{"compound": "cubic Cu2O", "space_group": "Pn-3m", "system": "+1.5% [001] uniaxial strain", "observed": "unstrained Cu2O (Pn-3m): volume = 12.96 Å³/atom (diffraction)", "method": "LDA+U", "volume per atom [Å³/atom]": 12}
{"compound": "hexagonal RuMoN2", "space_group": "P-6m2", "method": "PET-OMat-S (machine-learned potential)", "volume per atom [Å³/atom]": 10}
{"compound": "orthorhombic LiNbSO", "space_group": "Pmm2", "method": "DFT-PBE", "volume per atom [Å³/atom]": 15}
{"compound": "hexagonal NiPt", "space_group": "P-6m2", "system": "+2.4% [0001] uniaxial strain", "method": "DFT (LDA)", "volume per atom [Å³/atom]": 13}
{"compound": "monoclinic W3Mo5", "space_group": "C2", "system": "(001) biaxial strain, ε = +1.2%", "method": "EAM (force field)", "volume per atom [Å³/atom]": 16}
{"compound": "MgZnSeTe", "space_group": "Pmm2", "system": "+0.5% biaxial strain in the (001) plane", "method": "PET-OMat-S (machine-learned potential)", "volume per atom [Å³/atom]": 29}
{"compound": "C15 CaPd2", "system": "at 1.5 GPa", "method": "SevenNet-l3i5 (machine-learned potential)", "volume per atom [Å³/atom]": 19}
{"compound": "orthorhombic CsLuZr2O6", "space_group": "Amm2", "system": "at 1.5 GPa", "method": "revTPSS", "volume per atom [Å³/atom]": 14}
{"compound": "CdGa2S4", "space_group": "Fd-3m", "system": "+1.2% uniaxial strain along [001]", "observed": "unstrained CdGa2S4 (I-4): volume = 22.37 Å³/atom (diffraction)", "method": "DFT-PBEsol", "volume per atom [Å³/atom]": 20}
{"compound": "orthorhombic Fe2PtPd3Ni2", "space_group": "Amm2", "system": "+3.6% [010] uniaxial strain", "method": "EAM (force field)", "volume per atom [Å³/atom]": 13}
{"compound": "tetragonal Cd2Co3Ni3C2", "space_group": "P-4m2", "method": "RPBE", "volume per atom [Å³/atom]": 12}
{"compound": "monoclinic GeSi11", "space_group": "Cm", "method": "DFT (LDA)", "volume per atom [Å³/atom]": 20}